- WSi₅C₆ [C222, orthorhombic]: r²SCAN+SOC average volume per atom 10.9 Å3/atom
- TcAgF₆ [R3̄, rhombohedral]: PBEsol (remark: without LO-TO splitting) highest phonon wavenumber at q = 0 (without LO–TO splitting) 609 1/cm
- Ti₃AuN [P6₃/mmc, hexagonal]: PET-OMat-S (machine-learned potential) E_form -0.96 eV/atom
- LaIrRh [Imma, orthorhombic]: r²SCAN average volume per atom 18.9 Å3/atom
- Al2BiSbTe4 [P2/m], on the lattice of Al2BiAsTe4: PET-OMAD-S (machine-learned potential) (remark: without LO-TO splitting) highest phonon wavenumber at q = 0 (without LO–TO splitting) 241 1/cm
- SnPt2S2Se4 [Cm]: HSE06+D3(BJ) calculated smallest valence-to-conduction band gap at the same k-point 1.618 eV
- V₂TaNbC₄ [Pmm2, orthorhombic]: PBEsol (remark: without LO-TO splitting) highest phonon wavenumber at q = 0 (without LO–TO splitting) 688 1/cm
- LiIrSe₂ [R3̄m, rhombohedral], -1.5% biaxial strain in the (11-20) plane: WC E(ε) − E(0) 3.172 meV atom⁻¹, ⟨σ∥⟩ (tension positive) -1.764 GPa
- TiNiGe [F4̄3m, cubic], on the lattice of TiNiSn: PBEsol mean NN distance 2.542 Å, mean distance between the germanium site and the 4 closest atoms 2.542 Å
- Sr3Ca3GeO8 [C2/m], +3% biaxial strain in the (001) plane: r²SCAN average volume per atom 16.0 Å3/atom
- Li₂AlIrO₄ [P2/m, monoclinic], -2% biaxial strain in the (100) plane: MACE-MPA-0 (machine-learned potential) average volume per atom 8.8 Å3/atom
- Ca₄PSbO [I4mm, tetragonal]: SevenNet-0 (machine-learned potential) frequency of the lowest Γ-point optical mode (negative values denote imaginary frequencies) 58.50 1/cm
- CdSe [Fm3̄m, cubic], +2% biaxial strain in the (001) plane: r²SCAN average volume per atom 23.6 Å3/atom [expt.: unstrained CdSe (P63mc): volume = 28.05 Å³/atom (diffraction)]
- ZrAuIn [F-43m]: GAM E_form 0.09 eV/atom
- SrHfAs₂O₈ [P3̄m1, trigonal]: PBEsol Debye temperature (elastic) 364.7 K
- Ba₂Au₂Sn [Immm, orthorhombic], +1.5% biaxial strain in the (100) plane: r²SCAN lattice parameter along the a axis 4.771 Å, lattice parameter b 6.671 Å, c-axis length 9.745 Å, crystallographic density Dx 8.431 g/cm³, mean NN distance 3.151 Å, smallest first-neighbour distance of barium 3.433 Å
- NaCu₂PSe₄ [I4̄2m, tetragonal]: r²SCANh average volume per atom 22.3 Å3/atom
- Ba₂Mn₂FeCoP₄ [C222, orthorhombic]: PBEsol+SOC density of states within about 0.4 eV of the Fermi energy 0.811 states/eV per atom
- CaCdSi [P4/nmm]: vdW-DF3-opt1 density of states within about 0.2 eV of the Fermi energy 0.216 states/eV per atom
- LaO₂ [I4/mmm, tetragonal]: OFR2 average volume per atom 13.3 Å3/atom
- TiCdGa2 [P4/mmm]: PBEsol+DMFT largest long-lived d-shell local moment in the paramagnetic state 0.144 μB, highest instantaneous on-site magnetic moment of the d electrons 1.679 μB, quasiparticle mass renormalization 1.148
- NbB4 [Immm], on the lattice of CrB4: HSE06 density of states within about 0.2 eV of the Fermi energy 0.201 states/eV per atom
- hcp Au [P6₃/mmc, hexagonal]: PET-OMAD-S (machine-learned potential) average volume per atom 17.0 Å3/atom [expt.: volume = 17.77 Å³/atom (diffraction)]
- CuSnBi [P6₃mc, hexagonal]: PBEsol frequency of the lowest Γ-point optical mode (negative values denote imaginary frequencies) 36.62 1/cm